Simulation summary

formula	space group	case	observed	method	remark	result
ordered InP0.5As0.5	P-4m2	-	-	rSCAN	-	volume 27.1 Å³ per atom
WMoO6	P4cc	+2% biaxial strain in the (110) plane, other dimensions held	-	DFT (PBEsol)	doubtful	hole mass (harmonic mean over directions) 3.154 m_e
Cd2HgS4Zn	P3m1	ordering with P3m1 symmetry, 10% of pairs unlike	-	PBE0@PBE	-	calculated band gap 2.27 eV
Ag3I4Na	P-43m	biaxially strained by +0.75% in the (001) plane	-	PET-MAD-S 1.6 (machine-learned potential)	-	volume 37.4 Å³ per atom
Al3In2NP4	R3m	-	-	DFT-LDA	-	volume 19.8 Å³ per atom
CoCuLi4O4	P2/m	biaxially strained by -1% in the (001) plane	-	DFT (PBE)	-	volume 9.4 Å³ per atom
GeSi5	P2/m	at a pressure of 3 GPa	-	GFN1-xTB (tight binding)	-	hole mass (harmonic mean over directions) 0.275 m_e
Cd2Sn4S3Se3	P2/m	-	-	DFT (PBEsol)	-	mean distance from the Cd site to its 6 nearest neighbours 2.803 Å
ordered Sn0.875Ge0.125	P-43m	(110)-plane biaxial strain: +1.5%, cell clamped out of plane	-	DFT (PBE)	-	mean distance to the nearest neighbour 2.816 Å; shortest distance from Sn to its first shell of neighbours 2.765 Å; longest distance from Sn to its first shell of neighbours 2.902 Å
Fe3Mn	P4/mmm	biaxially strained by -1% in the (110) plane	-	DFT (PBE)	-	magnetic moment 1.85 μB per atom
Cs2Te3	Cmc21	-	-	PBE0@PBE	-	calculated smallest direct gap 1.568 eV
Cu2MgS4Si	Pmn21	-	band gap = 3.2 eV (powder, UV/Vis/NIR diffuse reflectance)	r2SCAN+D4	-	calculated smallest direct gap 2.279 eV